Simulation summary

* monoclinic AgGaSeSO₈ (Cm, No. 8): MACE-MPA-0+D3(BJ) (machine-learned potential) volume per atom 13 Å³ per atom
* Ba3Sr3Ir3Al2Ga (Cm), +1.6% uniaxial strain along [010]: MACE-MPA-0 (machine-learned potential) volume per atom 36 Å³ per atom
* monoclinic C₆H₄FNO (P2₁, No. 4): rVV10 volume per atom 11 Å³ per atom
* trigonal In₂Al₄As₅Sb (P3m1, No. 156), +0.5% biaxial strain in the (0001) plane: MACE-MPA-0+D3(BJ) (machine-learned potential) volume per atom 26 Å³ per atom
* monoclinic MgAgGaTe₃ (Cm, No. 8): HSE volume per atom 32 Å³ per atom
* H2Ca2O3 (P-3m1), -0.8% uniaxial strain along [11-20]: rev-vdW-DF2 volume per atom 12 Å³ per atom
* CrPt5 (Pm): GGA-PBEsol volume per atom 15 Å³ per atom
* HfCuSi (P63/mmc): HSE12s volume per atom 15 Å³ per atom
* Mo3InO9 (P6mm): GGA-PBEsol volume per atom 14 Å³ per atom
* V3MnGa2C2 (P-6m2): r²SCAN volume per atom 12 Å³ per atom
* monoclinic CaNb₂O₆ (calcium metaniobate) (C2/m, No. 12): DFT-LDA volume per atom 13 Å³ per atom [experiment: CaNb2O6 (Pbcn): volume 12.41 Å³/atom (diffraction)]
* rhombohedral Au₃In₂ (R-3m, No. 166): r²SCAN volume per atom 22 Å³ per atom
* beta-gallium monoselenide, -0.5% uniaxial strain along [0001]: rev-vdW-DF2 volume per atom 25 Å³ per atom [experiment: unstrained GaSe (P63/mmc): volume 24.13 Å³/atom (diffraction)]
* orthorhombic ordered SrS₀.₂₅Se₀.₇₅ (Cmmm, No. 65): HSE volume per atom 30 Å³ per atom
* trigonal Pb₃Cd₃SSe₅ (P3m1, No. 156): r²SCAN volume per atom 33 Å³ per atom
* LaCrB4 (Cmmm): PET-OMat-S (machine-learned potential) volume per atom 11 Å³ per atom